Simulation summary

[PET-OMat-S (machine-learned potential)] CdZnSSe (space group P3m1, trigonal): volume = 24.9 Å³/atom
[optB88-vdW] Li2TaNbO6 (space group R-3, rhombohedral), under biaxial strain of +1.6% in the (0001) plane, other dimensions fixed: calculated smallest direct gap = 2.963 eV
[DFT-PBE] AgAl (space group R-3m, rhombohedral), initialized in the R-3m phase (remark: doubtful): mean Fermi velocity = 8.521 10⁵ m/s
[DFT-r2SCAN] Sn2SbNbO6 (space group Pmm2, orthorhombic): energy of formation = -1.56 eV/atom
[DFT-PBEsol] Ba2InNbO6 (space group P4/mmm, tetragonal): lowest optical phonon at the zone centre (negative if imaginary) = -210.0 cm⁻¹
[r2SCAN+D3(BJ)] Li2AgSn (space group F-43m, cubic): density of states within about 0.2 eV of the Fermi level = 0.251 states/eV per atom, mean Fermi velocity = 10.56 10⁵ m/s
[PBE+D3(BJ)] In3GaSe4 (space group P3m1, trigonal), -2.4% uniaxial deformation along [1-100]: energy relative to the unstrained cell = 3.080 meV/atom, uniaxial stress, positive in tension = -1.444 GPa
[WC] tetragonal perovskite BaTiO3: volume = 12.8 Å³/atom; vs expt.: volume 12.81 Å³/atom (298 K, diffraction)
[DFT (LDA)] InGa2AlSe6 (space group R3, rhombohedral), uniaxial [0001] strain of -3%, laterally clamped: energy relative to the unstrained cell = 7.873 meV/atom, uniaxial stress, positive in tension = -3.853 GPa
[rev-vdW-DF2] Ti2SSe3 (space group P3m1, trigonal), fixed Mo2SSe3 cell: density of states within about 0.2 eV of the Fermi level = 0.298 states/eV per atom
[DFT (LDA)] SnSi2O6 (space group C2, monoclinic), +2% uniaxial deformation along [100]: volume = 13.5 Å³/atom
[rev-vdW-DF2] h-BN (space group P63/mmc), +1% uniaxial strain along [11-20]: volume = 9.0 Å³/atom; vs expt.: unstrained BN (P63/mmc): volume 9.04 Å³/atom (diffraction)
[vdW-DF-cx] MoCrTe4 (space group P-6m2, hexagonal), +1.5% shear, axes [11-20] and [1-100]: net moment = 0.34 μB/atom
[DFT-PBEsol] Sr2FeTaO6 (space group P4/mmm, tetragonal), -1.6% uniaxial deformation along [100] (remark: doubtful): energy relative to the unstrained cell = 3.372 meV/atom, uniaxial stress, positive in tension = -5.541 GPa
[DFT-PBE] Hf3Mo3CN5 (space group P3m1, trigonal): density = 11.34 g/cm³, mean distance to the nearest neighbour = 2.189 Å, lattice constant a = 3.169 Å, lattice constant c = 15.25 Å, mean distance from the Hf site to its 6 nearest neighbours = 2.240 Å
[DFT-PBE] wurtzite BAs (space group P63mc): lattice constant a = 3.389 Å, lattice constant c = 5.608 Å, density = 5.103 g/cm³, mean distance to the nearest neighbour = 2.080 Å, shortest distance from B to its first shell of neighbours = 2.080 Å, longest distance from B to its first shell of neighbours = 2.099 Å; vs expt.: BAs (zincblende, F-43m): density 5.22 g/cm³ (300 K)